DFT results

CaCO3-IIIb (P-1), neutral C vacancy (site 2 of 2), 40-atom cell, from the pure elements; HSE06 (remark: doubtful: it includes the strain energy of another functional's geometry); formation energy 6.71 eV
monoclinic InBNP (Cm); r2SCAN; lattice constant a 12.91 Å; lattice constant b 3.034 Å; lattice constant c 7.110 Å; density 4.471 g/cm³; mean distance to the nearest neighbour 1.793 Å; β of the conventional cell 114.5 °
Pd3AuP8 (R-3), neutral O interstitial, 24-atom cell, from the pure elements; r2SCAN; formation energy -0.24 eV
tetragonal VRuGa (I4mm); r2SCAN; lattice constant a 3.014 Å; lattice constant c 8.917 Å
tetragonal V$_{5}$MoMn$_{4}$ (P4/mmm), (1 0 1) facet, 11.3 Å slab; HSE06; density of states within about 0.2 eV of the Fermi level 0.442 states/eV per atom
orthorhombic MoSSe (Pmma), atomically thin sheet, 2-layer; HSE06+D3; ionization energy 5.77 eV
LiNbO3-type ZnTiO3 (R3c), Fe substituting for Ti, 1 in 8; r2SCAN (remark: doubtful: two programs disagree under PBEsol); substitution energy 6.53 eV
monoclinic Rb$_{2}$TaF$_{2}$Br$_{4}$ (C2/m), Cl at the Br position (site 2 of 2), 1 of 16 replaced; PBEsol; density of states within about 0.4 eV of the Fermi level 0.313 states/eV per atom
tetragonal Sr$_{3}$Mg$_{2}$ (P4/mmm); AM05; density of states within about 0.2 eV of the Fermi level 0.888 states/eV per atom; shear modulus (Hill average) 12.97 GPa; Young's modulus (Hill average) 32.55 GPa; elastic constant C11 32.89 GPa; elastic constant C12 14.65 GPa; elastic constant C13 17.94 GPa
monoclinic HgC$_{4}$N$_{2}$H$_{4}$Br$_{2}$ (C2/m); SevenNet-0 (machine-learned potential) (remark: doubtful: it relaxed to a cell whose proportions differ from the given one's by over 8%); volume 18.2 Å³/atom; vs experiment: volume 14.24 Å³/atom (100 K, diffraction)
tetragonal Hf$_{2}$RuSi$_{2}$ (P4/mbm), (1 0 0) facet, 9.4 Å slab; HSE12s; density of states within about 0.2 eV of the Fermi level 0.467 states/eV per atom
rhombohedral LaAl$_{3}$S$_{6}$ (R3); r2SCAN; elastic Debye temperature 372.1 K
tetragonal Sr$_{5}$Cu$_{2}$O$_{8}$ (I4/mmm), Ca at the Sr position (site 2 of 2), 1 of 15 replaced; DD-RSH-CAM+SOC; calculated widest gap near the Fermi level 3.786 eV; calculated gap between filled and empty levels 3.786 eV
CaRhAsF (P4/nmm), (101) surface, 10.8 Å film; r2SCAN; density of states within about 0.2 eV of the Fermi level 0.209 states/eV per atom
monoclinic HfSn$_{3}$O$_{8}$ (P2); HSE06 (remark: doubtful); hole mass (harmonic mean over directions) 2.294 m_e
Al2SiO5 (Pnnm), As substituting for Si, 1 in 4; mBJ; net spin moment of the cell 1 μB; largest spin moment on one atom 0.286 μB